HSE06@PBE run on HfSiC2 (space group P6_3mc, hexagonal) finished: computed E_gap = 1.81 eV
GW (G₀W₀@PBE) run on trimagnesium diantimonide (Mg3Sb2) (space group P-3m1, trigonal) finished: computed E_gap = 0.55 eV; vs experimental value: band gap = 0.82 eV (hexagonal)
PBE run on CoGa2Te4 (space group P-42m) (remark: doubtful: the gap is so narrow that the bands may be crossed or inverted) finished: computed E_gap = 0.07 eV
r2SCAN run on NaLiTaNbO6 (space group R3, rhombohedral), biaxial ε_∥ = +3%, (11-20) plane finished: computed E_gap = 3.40 eV
PBEsol run on lanthanum orthotantalate (LaTaO4) (space group P2/c, monoclinic), +0.5% [001] uniaxial strain finished: computed E_gap = 3.91 eV
PBE run on KLaZr2O6 (space group I-42m, tetragonal), at a pressure of 3 GPa finished: computed E_gap = 3.60 eV
PBE+D3(BJ) run on Na2SO (space group P31m), +2% biaxial strain in the (0001) plane, other dimensions held finished: computed E_gap = 0.97 eV
PBE0 run on 1T-hafnium(IV) sulfide, biaxial ε_∥ = -1%, (0001) plane finished: computed E_gap = 2.28 eV; vs experimental value: unstrained HfS2 (1T, CdI2-type, P-3m1): band gap = 1.99 eV (300 K, optical absorption)
PBE run on WMo2S4TeSe, isolated sheet, -3% equibiaxial in-plane strain finished: computed E_gap = 1.39 eV
PBE run on Bi2O2S (space group I4/mmm) finished: computed E_gap = 0.77 eV
r2SCAN run on body-centered cubic zirconium, at a pressure of 0.5 GPa finished: computed E_gap = 0.00 eV; vs experimental value: Zr (β (bcc), Im-3m) at ambient pressure: band gap = 0 eV (metallic, no gap)
PBE0 run on KTaO3 (space group Pm-3m) finished: computed E_gap = 4.17 eV; vs experimental value: band gap = 3.5 eV (perovskite, approximate)
r2SCAN run on Si3GeSn2 (space group Imm2, orthorhombic), -1.6% [001] uniaxial strain finished: computed E_gap = 0.00 eV
PBE run on ZrTiSi4 (space group F222, orthorhombic), +3% [001] uniaxial strain finished: computed E_gap = 0.00 eV
TPSS run on Ti2CN (space group R-3m, rhombohedral) finished: computed E_gap = 0.00 eV
optB86b-vdW run on CuGaSTe (space group Pmm2, orthorhombic) finished: computed E_gap = 0.00 eV
revTPSS run on HfTiS4, isolated sheet, +2% equibiaxial in-plane strain finished: computed E_gap = 0.70 eV
r2SCAN+rVV10 run on 1T-niobium(IV) selenide, biaxial ε_∥ = -3%, (0001) plane finished: computed E_gap = 0.00 eV; vs experimental value: unstrained NbSe2 (P63/mmc): band gap = 0 eV (a metal, no gap)
PBE0@PBE run on GeSi2O6 (space group C222), at 3 GPa finished: computed E_gap = 7.47 eV
r2SCAN run on PbCaZr2O6 (space group P4/mmm, tetragonal) finished: computed E_gap = 3.66 eV
PW91 run on PbSnTe2 (space group P4/mmm, tetragonal) (remark: doubtful: the gap is so narrow that the bands may be crossed or inverted) finished: computed E_gap = 0.13 eV
GW (G₀W₀@PBE) run on Al2GaP2As (space group P3m1, trigonal), biaxial ε_∥ = +3%, (10-10) plane finished: computed E_gap = 1.32 eV
HSE06@PBE run on WMoO6 (space group P21), +2.25% uniaxial strain along [100], other dimensions held finished: computed E_gap = 3.02 eV
PBE0@PBE run on disilicon dinitride oxide (Si2N2O) (space group Cmc2_1, orthorhombic), biaxial ε_∥ = -1.2%, (010) plane finished: computed E_gap = 7.47 eV